Simulation summary

compound; space group; system; observed; theory; remark; computed energy gap [eV]
Ti3CoPt2Ge3; R32; -; -; SCAN+rVV10; -; 0.00
Fr2CuAgTiSe4; C222; -; -; PBEsol; -; 1.33
BaAg2Ga3; P6/mmm; -; -; HSE06; -; 0.00
Li2CdCl2Br2; Cmmm; cell parameters taken from Li2MgCl2Br2; -; HSE06; -; 4.43
TiSnS4; P-3m1; -; -; SOGGA11-X; -; 2.85
MoPtNi2; I-4m2; -; -; r²SCAN+rVV10; -; 0.00
Rh2CdHg3; Cmmm; +3% uniaxial strain along [010], other dimensions held; -; HISS+SOC; -; 0.00
Zr2PbGeS6Se2; Cm; -; -; HSE06+D3(BJ); -; 1.08
Pb2Sn2Se2TeS; Cm; +0.8% uniaxial strain parallel to [010]; -; r²SCAN0; -; 1.41
CdBe4S2Se3; Imm2; -3% uniaxial strain parallel to [010]; -; CAM-B3LYP; -; 5.76
BaMgS2O8; R-3; -; -; evGW0@r²SCAN; -; 9.61
1T-hafnium diselenide; -; -1% uniaxial strain parallel to [0001]; unstrained HfSe2 (CdI2-type layered hexagonal, P-3m1): band gap 1.22 eV (single crystal, 300 K, optical absorption); HSE06+D3(BJ); -; 1.12
HfV3P2; I4mm; biaxially strained by +1.5% in the (110) plane, cell otherwise fixed; -; HISS; -; 0.00
LaScPt2Zn; I-4m2; -; -; r2SCAN; -; 0.00
Sr2VWO6; Fm-3m; -; -; HSE06; "not the ground state; doubtful"; 0.84
TiRuNiAl; F-43m; -; -; HISS; -; 0.00